Simulation summary

We ran r2SCAN+U on WCuBa$_2$O$_6$ (Cmc2$_1$, No. 36) and found that its average volume per atom is 14.1 Å3/atom. As measured, WCuBa2O6 (I4/m) has a volume of 13.37 Å³/atom (diffraction).